## GeSiO4 (Fmmm), at 12 GPa
DFT-PBE results
lattice constant a: 5.445 Å
lattice constant b: 12.43 Å
lattice constant c: 12.93 Å
density: 2.500 g/cm³
mean distance to the nearest neighbour: 1.626 Å
shortest distance from O to its first shell of neighbours: 1.591 Å

## SnPS<sub>3</sub>, 2D form
DFT-PBE results
remark: doubtful
hole mass (harmonic mean over directions): 3.248 m_e

## orthorhombic K<sub>2</sub>Zn<sub>3</sub>P<sub>2</sub>Br<sub>2</sub> (Ima2, orthorhombic)
DFT-PBE results
computed smallest direct gap: 2.284 eV

## tetragonal NbWAl<sub>6</sub> (P4/mmm, tetragonal), at 16 GPa
DFT (LDA) results
density of states within about 0.2 eV of the Fermi level: 0.419 states/eV per atom

## monoclinic Ti<sub>3</sub>Ni<sub>3</sub>Al<sub>2</sub> (Pm, monoclinic), +1% biaxial strain in the (001) plane
SevenNet-0 (machine-learned potential) results
energy relative to the unstrained cell: 1.065 meV/atom
mean in-plane stress, positive in tension: 1.224 GPa

## orthorhombic Sr<sub>2</sub>YNi<sub>3</sub>O<sub>7</sub> (Pmm2, orthorhombic)
PBE+U results
volume: 12.9 Å³ per atom

## AgMgHBr2 (Pmmm)
DFT (LDA) results
lowest optical phonon at the zone centre (negative if imaginary): 31.40 cm⁻¹

## tetragonal NbP (I4<sub>1</sub>md, tetragonal), +2.25% biaxial strain in the (001) plane, other dimensions held
DFT-PBE results
remark: without LO-TO splitting
top optical phonon: 363 cm⁻¹
experimental value: unstrained NbP (I41md): highest zone-centre phonon 391 cm⁻¹ (single crystal, Raman at room temperature)

## rhombohedral Zn<sub>3</sub>InAlO<sub>6</sub> (R3m, rhombohedral), -3.6% uniaxial strain along [1-100]
DFT-r2SCAN results
volume: 11.3 Å³ per atom

## rhombohedral NiO (R-3m, rhombohedral), +2.4% biaxial strain in the (11-20) plane, other dimensions held
DFT-PBEsol results
largest spin moment on one atom: 1.294 μB
mean in-plane stress, positive in tension: 10.54 GPa
experimental value: unstrained NiO (rhombohedral, R-3m): ordered moment 2 μB (for Ni, neutron diffraction)

## rhombohedral ordered SnS<sub>1.75</sub>Se<sub>0.25</sub> (R3m, rhombohedral)
PET-OMat-S (machine-learned potential) results
elastic constant C44: 22.48 GPa

## GeSi3O8 (C2), +1.2% biaxial strain in the (001) plane
DFT-PBEsol results
hole mass (harmonic mean over directions): 2.329 m_e
energy relative to the unstrained cell: 0.184 meV/atom
mean in-plane stress, positive in tension: 0.575 GPa

## fluorite CdF<sub>2</sub> (Fm-3m, cubic), +2% biaxial strain in the (111) plane
DFT-PBE results
lowest optical phonon at the zone centre (negative if imaginary): 175.5 cm⁻¹
mean electronic relative permittivity: 2.820
long-wavelength refractive index (mean over directions): 1.679
birefringence (extraordinary less ordinary index): 0.006
experimental value: unstrained CdF2 (fluorite, Fm-3m): electronic permittivity 2.4 (80 K), refractive index 1.576 (single crystal, at 589 nm)

## rhombohedral K<sub>4</sub>ZnCSe (R3m, rhombohedral), -3% biaxial strain in the (0001) plane
DFT (LDA) results
energy relative to the unstrained cell: 7.952 meV/atom
mean in-plane stress, positive in tension: -1.591 GPa

## Cs2Pt3S2Se2 (Fmm2), -3% uniaxial strain along [100]
SevenNet-l3i5 (machine-learned potential) results
volume: 30.2 Å³ per atom

## trigonal ordered ZnS<sub>0.5</sub>Te<sub>0.5</sub> (P3m1, trigonal), at 1 GPa
DFT-PBE results
change in volume: -1.837 %